DFT results

1. WO3 in Cmcm, +1.2% uniaxial strain along [001]: DFT (r2SCAN) strain energy 2.218 meV/atom, uniaxial stress (tension positive) 4.450 GPa
2. HfMoS4, two-dimensional (2D) nanosheet: DFT-PBE N(E) within ~0.2 eV of EF 0.595 states/eV per atom, spin polarization near the Fermi level 2.68 %
3. PtPdSi2 in Pmn21, no. 31, -1% biaxial strain in the (010) plane: DFT (r2SCAN) a 3.528 Å, b-axis lattice constant 5.636 Å, lattice constant c 5.954 Å, density 10.03 g/cc, mean NN distance 2.426 Å, shortest Pd–X distance (X in the first shell) 2.416 Å
4. V4CP2 in P-62m, -1.5% uniaxial strain along [11-20]: DFT-PBE a 9.529 Å, lattice constant c 3.173 Å, density 5.597 g/cc, mean NN distance 2.126 Å, shortest C–X distance (X in the first shell) 1.999 Å, longest C bond length in the first coordination shell 2.097 Å; vs observed: unstrained V4CP2 (P-62m): a = 9.567, c = 3.166 Å (X-ray diffraction)
5. CdSnO2 in P4/mmm, no. 123: RPBE N(E) within ~0.2 eV of EF 0.119 states/eV per atom
6. chalcopyrite magnesium silicon nitride, +0.5% uniaxial strain along [001]: revPBE volume per atom 11.1 Å3/atom
7. niobium oxide diiodide (NbOI2) in C2, no. 5, -2% uniaxial strain along [001]: r2SCAN+rVV10 (remark: without LO-TO splitting) maximum zone-center phonon frequency (no LO-TO splitting) 471 cm-1; vs observed: unstrained NbOI2 (C2): highest zone-centre phonon 612 cm⁻¹ (Raman)
8. GaCu2InO4 in P2/m: LAK (remark: doubtful) directionally averaged hole effective mass (harmonic mean) 1.272 m_e
9. BaCaTi2O6 in P4mm, no. 99: MACE-MPA-0 (machine-learned potential) c11 263.2 GPa, c12 124.4 GPa, c13 79.16 GPa, c33 52.21 GPa, c44 -253.5 GPa
10. ordered Sn0.125Ge0.125Si0.75 in R3m, no. 160, +2.4% biaxial strain in the (0001) plane: DFT-PBE frequency of the lowest Γ-point optical mode (negative values denote imaginary frequencies) 92.08 cm-1
11. ZrFe6Ge6 in P6/mmm, no. 191, +1.2% biaxial strain in the (11-20) plane: LDA (VWN) N(E) within ~0.4 eV of EF 0.997 states/eV per atom, spin polarization near the Fermi level -27.27 %, maximum atom-resolved spin moment 1.799 Bohr magnetons; vs observed: unstrained ZrFe6Ge6 (P6/mmm): ordered moment 1.96 μB (for Fe, 2 K, powder neutron diffraction)
12. GeC7 in P-43m, -1% biaxial strain in the (001) plane: DFT-PBEsol volume per atom 7.0 Å3/atom
13. HfWN2 in P3m1: LAK (remark: doubtful) avg. Fermi velocity vF 2.126 10⁵ m/s
14. 3C-silicon carbide: PET-OMat-S (machine-learned potential) (remark: without LO-TO splitting) maximum zone-center phonon frequency (no LO-TO splitting) 778 cm-1; vs observed: highest zone-centre phonon 797.5 cm⁻¹ (3C (zinc blende), 292 K, FTIR reflectance)
15. MnCoFe6 in Pmm2: DFT-PBEsol density 9.459 g/cc, mean NN distance 2.377 Å, a 3.845 Å, b-axis lattice constant 4.863 Å, lattice constant c 4.215 Å, mean bond length between the Fe site and its 12 nearest neighbours 2.406 Å
16. CsNa3S2 in C2/m: DFT-PBEsol calculated direct band gap 1.957 eV